* stannite-type Cu2FeSe4Sn, under biaxial strain of +0.5% in the (001) plane: LDA magnetic moment per atom 0.00 μB/atom
* CoFeNiPt (Pmm2, #25), uniaxial strain ∥ [010]: +0.8%: PBEsol maximum distance from Fe to its first-shell neighbors 2.604 angstrom, average strain perpendicular to the loading direction -0.311 %
* Mg3O4Zn (Pm-3m, #221), +2.4% axial strain along [111] at fixed cross-section: LDA+U strain energy 5.297 meV atom⁻¹, longitudinal stress in uniaxial tension (+) or compression (−) 8.453 GPa
* Ni3Pd (Cmmm, #65): PET-OMat-S (machine-learned potential) atomic volume 12.0 Å³/atom
* BN (Fmm2), -1% uniaxial strain along [010]: GFN1-xTB (tight binding) strain energy 0.034 meV atom⁻¹, longitudinal stress in uniaxial tension (+) or compression (−) -0.115 GPa
* PtCoOSe (R3m), +3% uniaxial strain along [11-20], other dimensions held: CHGNet 0.3.0 (machine-learned potential) strain energy 4.433 meV atom⁻¹, longitudinal stress in uniaxial tension (+) or compression (−) 2.649 GPa
* GeN4Sn2 (P2_1/m, #11): HSE06+D3(BJ) theoretical energy gap 1.90 eV
* wurtzite GaSb, uniaxial strain ∥ [11-20]: -1.5%: PBEsol lattice constant a 4.308 angstrom, lattice constant c 7.117 angstrom, density ρ 5.618 g/cc, nearest-neighbor distance averaged over all atoms 2.632 angstrom, shortest Ga–X distance (X in the first shell) 2.632 angstrom, maximum distance from Ga to its first-shell neighbors 2.653 angstrom [measured: unstrained GaSb (F-43m): density = 5.62 g/cm³ (298 K)]
* 4H-CSi, +2.4% axial strain along [1-100] at fixed cross-section: GW (G₀W₀@PBE) theoretical minimum direct energy gap 4.194 eV [measured: unstrained CSi (cubic, F-43m): smallest direct gap = 6.0 eV (300 K)]
* C6Co21Mo2 (Fm-3m, #225): PBE formation energy per atom 0.06 eV per atom
* Cu2NiPbS4 (I-4, #82), +1.6% axial strain along [001] at fixed cross-section: SevenNet-0 (machine-learned potential) strain energy 0.997 meV atom⁻¹, longitudinal stress in uniaxial tension (+) or compression (−) 0.990 GPa
* Ag8AuIn2Sb (Amm2, #38), under biaxial strain of +0.8% in the (001) plane: PBE atomic volume 19.6 Å³/atom
* Co2Mo2Si3Ti (Cmcm, #63), P = 2 GPa: PBE atomic volume 13.2 Å³/atom
* Cd2MgS4Zn (Pm, #6): r2SCAN+D4 hole effective mass m_h* harmonically averaged over directions 0.538 m_0, modulus of rigidity (Hill average) 20.41 GPa, isotropic Young's modulus in the Voigt–Reuss–Hill (VRH) scheme 55.41 GPa, ν_H 0.358, polycrystalline longitudinal sound velocity 4.794 km s⁻¹
* rocksalt AsIn (Fm-3m, #225), under biaxial strain of +1.6% in the (111) plane: LDA density of states N(E) averaged over approximately E_F ± 0.2 eV 0.534 states/eV per atom, average electron speed at the Fermi level 8.833 10⁵ m/s, strain energy 3.627 meV atom⁻¹, average in-plane normal stress (+ tensile, − compressive) 1.569 GPa
* AlB3N4 (P-6m2, #187): LDA theoretical energy gap 2.21 eV
* C4Hf4PZr (R3m, #160): MACE-MPA-0 (machine-learned potential) minimum optical phonon frequency ω_min at the Γ point (imaginary modes negative) 70.78 1/cm
* cubic CsPbBr3 (Pm-3m), at 1 GPa: GW (G₀W₀@PBE) theoretical minimum direct energy gap 2.505 eV
* HgMg3SSeTe2 (P3m1, #156): PBEsol theoretical minimum direct energy gap 0.506 eV
* Janus SSeSn, under biaxial strain of +1.2% in the (0001) plane: r2SCAN+D3(BJ) theoretical minimum direct energy gap 1.310 eV
* GeO8Si3 (C2, #5), uniaxial strain ∥ [010]: -1.2%: SevenNet-l3i5+D3(BJ) (machine-learned potential) atomic volume 13.9 Å³/atom
* Ag2O6SiTe (R3, #146), under biaxial strain of +2.4% in the (0001) plane: LDA atomic volume 12.1 Å³/atom
* O2Si (C2, #5): BLYP+D3(BJ) formation energy per atom -2.65 eV per atom [measured: O2Si (c II, P3121): formation enthalpy = -910.7 kJ/mol (298.15 K, crystalline form stable below 848 K)]
* SSeW (R3m, #160): LDA (remark: doubtful: it includes the strain energy of another functional's geometry) formation energy per atom -0.80 eV per atom
* Cd3Se4Zn (I-42m, #121), uniaxial strain ∥ [110]: -1.6%: CHGNet 0.3.0+D3(BJ) (machine-learned potential) atomic volume 25.0 Å³/atom
* B2CoNi (P2_1/m, #11): SCAN (remark: doubtful: it includes the strain energy of another functional's geometry) formation energy per atom -0.27 eV per atom
* LaSc3N4 (Cmmm), on the lattice of YSc3N4: PBE nearest-neighbor distance averaged over all atoms 2.257 angstrom, mean bond length between the La site and its 6 nearest neighbours 2.418 angstrom
* RbSn2PCl6 (P4/mmm): PBEsol density of states N(E) averaged over approximately E_F ± 0.2 eV 1.391 states/eV per atom
* MgZn3O4 (P3m1), -1.2% biaxial strain in the (0001) plane: HSE06@PBE theoretical minimum direct energy gap 2.986 eV [measured: Mg0.25Zn0.75O (alloy, wurtzite, P63mc): band gap = 3.8 eV (film, 300 K, optical absorption)]
* rocksalt AgCl (Fm-3m, #225), uniaxial strain ∥ [110]: +1.5%: PBEsol (remark: doubtful) hole effective mass m_h* harmonically averaged over directions 0.646 m_0
* ReSTe (F-43m): PBE minimum optical phonon frequency ω_min at the Γ point (imaginary modes negative) 85.62 1/cm
* CrN2Ta (P-3m1, #164), cell parameters taken from TaMoN2: PBE density of states N(E) averaged over approximately E_F ± 0.2 eV 0.619 states/eV per atom, average electron speed at the Fermi level 2.652 10⁵ m/s, near-E_F spin polarization 22.29 %, largest single-site spin moment (m_max) 1.359 Bohr magnetons